DFT results

GFN1-xTB (tight binding) predicts that Bi5SbTe6 (P3m1) has a bulk modulus of 73 GPa. DFT (PBEsol) gives LaPd2Sb2 (P4/nmm) (+1% biaxial strain in the (100) plane) a volume of 22.4 Å³ per atom. SevenNet-0 (machine-learned potential) gives trigonal TiSn$_2$SiO$_8$ (P3m1) a formation energy of -2.11 eV per atom. MACE-MPA-0 (machine-learned potential) predicts that orthorhombic MnFeNi$_2$ (Pmm2) (-1.2% uniaxial strain along [100]) has a volume of 11.5 Å³ per atom. GFN1-xTB (tight binding) predicts that cubic ordered Sn$_{0.25}$Si$_{0.75}$C (P-43m) (+0.5% biaxial strain in the (111) plane) (remark: doubtful) has a hole mass (harmonic mean over directions) of 1.106 m_e. rev-vdW-DF2 predicts that rhombohedral ordered W$_{0.5}$Mo$_{0.5}$S$_{1.5}$Se$_{0.5}$ (R3m) (-3% biaxial strain in the (0001) plane) has a volume of 17.7 Å³ per atom. DFT (PBE) gives hexagonal LaCl$_3$ (P6$_3$/m) (on the lattice of LaBr3) a calculated band gap of 3.38 eV. Experimentally, LaCl3 (hexagonal, P63/m) has a band gap of 7.0 eV (single crystal, Ce-doped). DFT (PBEsol) gives YSc2Ga3N6 (C2) (+1% biaxial strain in the (010) plane) a longest distance from N to its first shell of neighbours of 2.363 Å and a strain normal to the (010) plane of -0.537 %. PET-OMat-S (machine-learned potential) gives an isolated sheet of VS$_2$ a lowest optical phonon at the zone centre (negative if imaginary) of 198.1 cm⁻¹. DFT (PBEsol) gives rhombohedral InGaNSb (R3m) (+2.4% biaxial strain in the (0001) plane, other dimensions held) a density of states within about 0.2 eV of the Fermi level of 0.223 states/eV per atom and a mean in-plane stress, positive in tension of 3.462 GPa. PET-OMat-S (machine-learned potential) predicts that trigonal Mn$_3$PtRu$_2$Sb$_3$ (P3m1) has an elastic constant C11 of 135.8 GPa, an elastic constant C12 of 101.8 GPa, an elastic constant C13 of 86.92 GPa, an elastic constant C33 of 135.9 GPa and an elastic constant C44 of 2.83 GPa. PET-OMat-S+D3(BJ) (machine-learned potential) gives trigonal In$_3$P$_2$As (P3m1) (+0.75% biaxial strain in the (0001) plane) a lowest optical phonon at the zone centre (negative if imaginary) of 40.40 cm⁻¹. DFT (LDA) predicts that B1 ScN has a volume of 10.9 Å³ per atom. Measurements on it find a volume of 11.46 Å³/atom (diffraction). DFT (PBE) gives orthorhombic ordered Mg$_{0.25}$Cd$_{0.25}$Zn$_{0.5}$O (Amm2) (+2.4% biaxial strain in the (001) plane, other dimensions held) (remark: doubtful) a static dielectric constant of 10.6. DFT (PBEsol) predicts that rhombohedral Zr$_2$C (R-3m) (on the lattice of Ti2C) has a density of states within about 0.2 eV of the Fermi level of 0.355 states/eV per atom and a mean Fermi velocity of 4.519 10⁵ m/s. PET-OMat-S (machine-learned potential) gives hexagonal ThPt$_5$ (P6/mmm) a formation energy of -0.83 eV per atom.